## CaMgSi (calcium magnesium silicide) (Pnma)
rev-vdW-DF2 results
mean atomic volume: 22.5 Å3/atom
measured: volume 22.93 Å³/atom (296 K, diffraction)